{"formula": "MgAg₂TiSe₄", "sg": "I4̄, #82", "xc": "vdW-DF", "E_f [eV/atom]": -0.79}
{"formula": "Cu2ZnI4", "sg": "I-42m", "case": "+1% uniaxial strain along [100]", "xc": "PET-MAD-S 1.6 (machine-learned potential)", "mean atomic volume [Å^3/atom]": 31.1}
{"formula": "Ti₂IrSi₂", "sg": "P4/mbm, #127", "xc": "PBEsol", "E_f [eV/atom]": -0.97}
{"formula": "SnGe₇Si₄", "sg": "P1, #1", "case": "+1.6% (001) biaxial strain, out-of-plane dimension fixed", "xc": "MACE-MPA-0 (machine-learned potential)", "remark": "without LO-TO splitting", "top zone-centre optical mode [cm⁻¹]": 376}
{"formula": "Cd6Zn2Se5Te3", "sg": "P3m1", "xc": "Stillinger-Weber (force field)", "bulk modulus [GPa]": 51}
{"formula": "NO₂", "sg": "Im3̄, #204", "case": "under 4 GPa", "xc": "PET-MAD-S 1.6+D3(BJ) (machine-learned potential)", "mean atomic volume [Å^3/atom]": 10.7, "lab value": "NO2 (Im-3) at ambient pressure: volume 12.94 Å³/atom (100 K, diffraction)"}
{"formula": "LaZnAsO", "sg": "R3̄m, #166", "xc": "r²SCAN", "theoretical minimum direct energy gap [eV]": 1.364, "lab value": "LaZnAsO (tetragonal ZrCuSiAs-type, P4/nmm): band gap 1.5 eV (quoted from earlier work)"}
{"formula": "ZrTiPd", "sg": "P4/nmm, #129", "xc": "HSE06", "mean atomic volume [Å^3/atom]": 17.9}
{"formula": "Ga2Al4N3P3", "sg": "Cm", "xc": "PBEsol", "E_f [eV/atom]": -0.64}
{"formula": "B₄PAsSb₂", "sg": "Pmm2, #25", "xc": "HSE06", "remark": "without LO-TO splitting", "top zone-centre optical mode [cm⁻¹]": 727}
{"formula": "HfPb₂GeO₈", "sg": "Cmm2, #35", "xc": "PBEsol", "modulus of rigidity (Hill average) [GPa]": 75.79, "VRH-averaged elastic modulus E [GPa]": 198.8, "Poisson's ratio νH in the Hill approximation": 0.312, "longitudinal wave speed cL in a polycrystal [km s⁻¹]": 5.602, "S-wave velocity of the polycrystalline material [km s⁻¹]": 2.930}
{"formula": "Mg₆Pd₂Zn", "sg": "P3̄m1, #164", "xc": "HISS", "mean atomic volume [Å^3/atom]": 18.0}
{"formula": "CsBeP", "sg": "P4/nmm, #129", "xc": "PBEsol", "remark": "doubtful", "static dielectric constant ε0": 15.1}
{"formula": "TaPd₆Zn", "sg": "P4/mmm, #123", "xc": "r²SCAN", "E_f [eV/atom]": -0.49}
{"formula": "AlBAs2", "sg": "R3m", "case": "+2% biaxial strain in the (0001) plane", "xc": "PBEsol", "min. optical phonon freq. at Γ (imag. as negative) [cm⁻¹]": 86.50, "direction-averaged lattice contribution to the thermal conductivity at 300 K [W/mK]": 49.70, "phonon thermal conductivity perpendicular to the c-axis at 300 K [W/mK]": 51.84, "phonon thermal conductivity along the c-axis at 300 K [W/mK]": 45.41, "direction-averaged lattice contribution to the thermal conductivity at 300 K with every element isotopically pure [W/mK]": 50.22}
{"formula": "Cd₂SnS₂Te", "sg": "P3m1, #156", "xc": "r2SCAN+D3(BJ)", "directionally averaged hole effective mass (harmonic mean) [mₑ]": 0.340}
{"formula": "TiTa₃Nb₂C₆", "sg": "P3m1, #156", "xc": "r²SCAN", "ρab (phonon-limited, 300 K) [micro-ohm cm]": 24.15, "c-axis electron-phonon resistivity at 300 K [micro-ohm cm]": 24.56, "electron-phonon mass enhancement parameter λ": 0.832, "conduction-electron mean free path at 300 K [nm]": 3.748}
{"formula": "BaAu₂PbTe₄", "sg": "I222, #23", "xc": "r²SCAN", "min. optical phonon freq. at Γ (imag. as negative) [cm⁻¹]": 19.16}
{"formula": "scheelite LaNbO₄", "xc": "HSE06", "theoretical VBM–CBM gap [eV]": 5.88, "lab value": "LaNbO4 (monoclinic fergusonite, C2/c): band gap 4.35 eV (powder, UV-vis diffuse reflectance)"}
{"formula": "SiSe2", "sg": "Pa-3", "xc": "r2SCAN+D3(BJ)", "crystal density [g/cc]": 5.387, "mean nearest-neighbour (NN) spacing [Å]": 2.505, "unit-cell parameter a [Å]": 6.121, "shortest Si nearest-neighbor distance [Å]": 2.505, "lab value": "SiSe2 (phase not stated): density 3.665 g/cm³"}
{"formula": "Zn3Pt6CoNi2", "sg": "C2/m", "xc": "HSE06", "remark": "doubtful", "magnetization M [Bohr magnetons per atom]": 0.46}
{"formula": "Mg₃TaIr₄", "sg": "P4/mmm, #123", "xc": "LAK", "E_f [eV/atom]": -0.72}
{"formula": "Ti₄N₃", "sg": "I4/mmm, #139", "xc": "PBEsol", "ρ(300 K) [micro-ohm cm]": 31.1}
{"formula": "TaSi", "sg": "Pnma, #62", "case": "-1% uniaxial deformation along [001]", "xc": "r2SCAN+SOC", "mean atomic volume [Å^3/atom]": 15.1}